Calculations on TiHfZrSr$_3$O$_9$ (space group Amm2, No. 38) (at a pressure of 12 GPa) with r2SCAN yield a lattice constant a of 3.984 Å, a lattice constant b of 5.618 Å, a lattice constant c of 16.90 Å, a density of 6.361 g/cm³, a mean distance to the nearest neighbour of 2.098 Å and a shortest distance from Sr to its first shell of neighbours of 2.620 Å.

With PBE, we obtain for VHo$_2$S$_5$ (space group Pbam, No. 55) a lattice constant a of 7.716 Å, a lattice constant b of 10.96 Å and a lattice constant c of 3.649 Å.

Calculations on ZnCd$_3$Te$_2$Se$_2$ (space group Pm, No. 6) ((001) biaxial strain, ε = -2.25%) with PBEsol yield a lattice constant a of 6.960 Å, a lattice constant b of 4.255 Å, a lattice constant c of 7.746 Å, a density of 5.905 g/cm³, a mean distance to the nearest neighbour of 2.567 Å and a shortest distance from Se to its first shell of neighbours of 2.424 Å.

Calculations on Sn$_3$SiGe$_4$ (space group Cm, No. 8) (uniaxial [010] strain of -2.25%) with PBEsol yield a lattice constant a of 14.17 Å, a lattice constant b of 4.111 Å, a lattice constant c of 7.381 Å, a density of 5.286 g/cm³, a mean distance to the nearest neighbour of 2.521 Å and a shortest distance from Ge to its first shell of neighbours of 2.473 Å.

Calculations on antifluorite lithia (at a pressure of 1.5 GPa) with r2SCAN yield a lattice constant a of 4.548 Å, a density of 2.110 g/cm³, a mean distance to the nearest neighbour of 1.969 Å, a shortest distance from Li to its first shell of neighbours of 1.969 Å, a longest distance from Li to its first shell of neighbours of 1.969 Å and a change in volume of -1.596 %. Measurements on Li2O (Fm-3m) at ambient pressure find a = 4.57 Å (room temperature or extrapolated to static limit). Measurements on Li2O (cubic, Fm-3m) at ambient pressure find a density of 2.02 g/cm³ (298 K).

Calculations on tetragonal platinum monosulfide with r2SCAN yield a lattice constant a of 3.495 Å, a lattice constant c of 6.111 Å, a density of 10.10 g/cm³ and a mean distance to the nearest neighbour of 2.321 Å. Measurements on it find a = 3.47, c = 6.11 Å (cooperite, 298 K, X-ray diffraction) and a density of 10.04 g/cm³ (cooperite, tetragonal).

Calculations on AlIn$_4$P$_5$ (space group R3m, No. 160) with PBEsol yield a lattice constant a of 4.098 Å, a lattice constant c of 50.23 Å, a density of 4.372 g/cm³, a mean distance to the nearest neighbour of 2.486 Å, a shortest distance from P to its first shell of neighbours of 2.359 Å and a longest distance from P to its first shell of neighbours of 2.558 Å.

With PBEsol, we obtain for W3MoRu2 (space group Amm2) (at 16 GPa) a lattice constant a of 3.806 Å, a lattice constant b of 3.817 Å, a lattice constant c of 11.81 Å, a density of 16.44 g/cm³, a mean distance to the nearest neighbour of 2.654 Å and a shortest distance from Ru to its first shell of neighbours of 2.656 Å.

With PBE+D3(BJ), we obtain for W3VS8 (space group Pmm2) (-0.8% uniaxial strain along [100]) a lattice constant a of 3.127 Å, a lattice constant b of 11.93 Å, a lattice constant c of 5.473 Å, a density of 6.987 g/cm³, a mean distance to the nearest neighbour of 2.378 Å and a shortest distance from V to its first shell of neighbours of 2.337 Å.

Calculations on AlIn$_6$PAs$_6$ (space group Cm, No. 8) ((010) biaxial strain, ε = +1%) with r2SCAN yield a lattice constant a of 14.24 Å, a lattice constant b of 4.221 Å, a lattice constant c of 12.89 Å, a density of 5.154 g/cm³, a mean distance to the nearest neighbour of 2.586 Å and a shortest distance from As to its first shell of neighbours of 2.485 Å.

Calculations on SnGe5 (space group P3m1) with PBE yield a lattice constant a of 4.182 Å, a lattice constant c of 10.27 Å, a density of 5.141 g/cm³ and a mean distance to the nearest neighbour of 2.523 Å.

Calculations on IGZO (InGaZnO$_4$) (space group Imma, No. 74) (relaxed from Imma structure 1) with PBEsol yield a lattice constant a of 6.048 Å, a lattice constant b of 6.187 Å, a lattice constant c of 8.656 Å, a density of 6.437 g/cm³, a mean distance to the nearest neighbour of 2.022 Å and a shortest distance from Ga to another atom of 1.995 Å. In the lab, InGaZnO4 (R-3m) shows a density of 6.1 g/cm³ (single crystal, epitaxial film, X-ray reflectivity).

With rev-vdW-DF2, we obtain for Ge4SSe3 (space group Pm) (+1% uniaxial strain along [010]) a lattice constant a of 4.327 Å, a lattice constant b of 3.882 Å, a lattice constant c of 10.94 Å, a density of 5.054 g/cm³, a mean distance to the nearest neighbour of 2.539 Å and a shortest distance from S to its first shell of neighbours of 2.428 Å.

Calculations on arsenic (As) (space group Cmce, No. 64) (at a pressure of 2 GPa) with PBE+D3(BJ) yield a lattice constant a of 3.741 Å, a lattice constant b of 10.63 Å, a lattice constant c of 4.151 Å, a density of 6.030 g/cm³, a mean distance to the nearest neighbour of 2.480 Å and a shortest distance from As to another atom of 2.480 Å. Measurements on As (Cmce) find a = 3.65, b = 11, c = 4.47 Å (diffraction, on the paper's own axes). Measurements on As (arsenolamprite (orthorhombic, black phosphorus type), Cmce) at ambient pressure find a density of 5.577 g/cm³ (calculated from X-ray cell, natural mineral).

Calculations on TiPtSi2 (space group Pmmm) with PBEsol yield a lattice constant a of 3.486 Å, a lattice constant b of 3.843 Å, a lattice constant c of 4.158 Å, a density of 8.915 g/cm³, a mean distance to the nearest neighbour of 2.595 Å and a shortest distance from Si to its first shell of neighbours of 2.595 Å.

With PBE, we obtain for MgZnO2 (space group P3m1) (+0.5% biaxial strain in the (0001) plane) a lattice constant a of 3.314 Å, a lattice constant c of 10.38 Å, a density of 4.093 g/cm³, a mean distance to the nearest neighbour of 2.000 Å, a shortest distance from Zn to its first shell of neighbours of 2.006 Å and a longest distance from Zn to its first shell of neighbours of 2.024 Å.